Task: estimate the HSE06+BSE result for Ba2HFI2 [P-4m2, tetragonal].
Answer: n at 589 nm including e–h interaction 2.244

Task: estimate the G0W0+BSE result for w-AlN.
Answer: n at 589 nm including e–h interaction 2.077
Experimentally, it has a refractive index of 2.15 (infrared).

Task: estimate the HSE06+BSE result for YSBr [Pmmn, orthorhombic].
Answer: n at 589 nm including e–h interaction 2.438

Q: What does HSE06+BSE give for CN [Pnnm, orthorhombic]?
A: The n at 589 nm including e–h interaction is 2.280.
Measurements on CN (Pbca) find a refractive index of 1.462 (film, at 670 nm, 100 K, two-laser interferometry).